Simulation summary

Formula; Space group; Case; Theory; Remark; Result; observed
alpha-quartz silicon dioxide; -; -; GW (G0W0@PBE); -; theoretical smallest direct gap 9.185 eV; SiO2 (P42/mnm): optical gap = 8.75 eV (single crystal, 290 K, optical absorption threshold)
lithium orthothiophosphate; I-42m, No. 121; ε = +2% along [110], all other strain components zero; HSE06@PBE; -; theoretical smallest direct gap 4.006 eV; -
Li9P2N; R-3m, No. 166; +3% (10-10) biaxial strain, out-of-plane dimension fixed; HSE06@PBE; -; theoretical smallest direct gap 2.007 eV; -
indium sulphide; R-3c, No. 167; -; PBEsol+D3(BJ); -; theoretical smallest direct gap 0.368 eV; In2S3 (β, I41/amd): smallest direct gap = 2.03 eV (300 K, optical)
Al4PAs3; Pmm2; +1.5% biaxial strain in the (001) plane; HSE06@PBE; -; theoretical smallest direct gap 1.954 eV; -
magnesium cadmium zinc oxide MgCdZn2O4; R3m, No. 160; +0.75% (11-20) biaxial strain; GGA-PBEsol; -; theoretical smallest direct gap 0.464 eV; -
Na2HCl; R-3m, No. 166; +1% (0001) biaxial strain; PBE+D2; -; theoretical smallest direct gap 4.228 eV; -
anatase TiO2; I41/amd; -2.25% uniaxial strain along [001]; HSE06 hybrid DFT; -; theoretical smallest direct gap 3.800 eV; unstrained TiO2 (anatase, I41/amd): smallest direct gap = 3.98 eV (experiment quoted from earlier work)
MgF2; Pa-3; at 10 GPa; GW (G0W0@PBEsol); -; theoretical smallest direct gap 11.90 eV; MgF2 (P42/mnm) at ambient pressure: band gap = 12.4 eV (reflectance)
SrKCO3F; P-6m2, No. 187; -0.75% [0001] uniaxial strain; HSE06@PBE; -; theoretical smallest direct gap 6.023 eV; unstrained SrKCO3F (P-6m2): optical gap = 6.36 eV (single crystal, UV transmission cut-off wavelength)
Y2GeSiO7; Pm, No. 6; -; HSE06@PBE; -; theoretical smallest direct gap 5.992 eV; -
cesium platinum sulfide CsPt2S3; R-3m, No. 166; -; HSE06@PBE; -; theoretical smallest direct gap 2.226 eV; -
gallium aluminum phosphide Ga3AlP4; Pmm2, No. 25; under +2.25% shear between [100] and [010]; PBE0@PBE; -; theoretical smallest direct gap 2.882 eV; -
Pb3SeO6; Cmcm, No. 63; fixed Pb3SO6 cell; rVV10; -; theoretical smallest direct gap 1.521 eV; -
ilmenite-type ZnGeO3; R-3; -; HSE06@PBE; -; theoretical smallest direct gap 4.063 eV; -
antifluorite lithium telluride; -; +1.5% [001] uniaxial strain; WC+SOC; -; theoretical smallest direct gap 2.642 eV; -
strontium lead titanium oxide SrPbTi2O6; I4mm, No. 107; -; rev-vdW-DF2; -; theoretical smallest direct gap 1.997 eV; -
Hf2GeO6; P-3m1; -; GGA-PBEsol; -; theoretical smallest direct gap 2.225 eV; -
tantalum bismuth vanadium oxide TaBiV2O10; Pm, No. 6; at 6 GPa; GGA-PBE; -; theoretical smallest direct gap 1.036 eV; -
ZnSrPF; P4/nmm, No. 129; -; HSE06@PBE; -; theoretical smallest direct gap 1.670 eV; -
PbGe2S3; P-3m1, No. 164; -; PBE0; -; theoretical smallest direct gap 1.024 eV; -
TlReS4; I41/amd; -; r2SCAN meta-GGA; -; theoretical smallest direct gap 1.273 eV; -
zinc-blende InSb; F-43m; -1.5% biaxial strain in the (001) plane; r2SCAN meta-GGA; doubtful: the gap is so narrow that the bands may be crossed or inverted; theoretical smallest direct gap 0.049 eV; unstrained InSb (sphalerite, F-43m): band gap = 0.17 eV (300 K, direct)
Zn3SnS2Se2; -; nanosheet; HSE06 hybrid DFT; -; theoretical smallest direct gap 1.994 eV; -
lead titanium tin oxide Pb2TiSnO6; Pmm2, No. 25; -; revPBE; -; theoretical smallest direct gap 1.766 eV; -
gallium aluminum nitride GaAl3N4; C2/m, No. 12; +2% (001) biaxial strain; HSE06@PBE; -; theoretical smallest direct gap 3.687 eV; Al0.75Ga0.25N (alloy, wurtzite, P63mc): band gap = 5.25 eV (film, 300 K, deep-UV photoluminescence)
Al2Ga2P3As; Amm2, No. 38; -; GW (G0W0@PBE); -; theoretical smallest direct gap 2.099 eV; -
indium gallium sulfide InGaS2; P-6m2, No. 187; -; r²SCAN+D3(BJ)-ATM; -; theoretical smallest direct gap 1.568 eV; -
KNaH2S2; Pm; -; HSE06@PBE; -; theoretical smallest direct gap 3.886 eV; -
α-sodium cobalt oxide; -; +0.8% [1-100] uniaxial strain; DFT-LDA; -; theoretical smallest direct gap 0.805 eV; -
La2Mn2O3Se2; I4/mmm; -; HSE03; -; "theoretical smallest direct gap 2.783 eV; largest atomic spin magnetic moment 4.007 μB"; ordered moment = 4.15 μB (for Mn, at 6 K, by neutron powder diffraction)
BiAg5S4Cl2; Amm2, No. 38; -; BLYP; doubtful: the gap is so narrow that the bands may be crossed or inverted; theoretical smallest direct gap 0.107 eV; -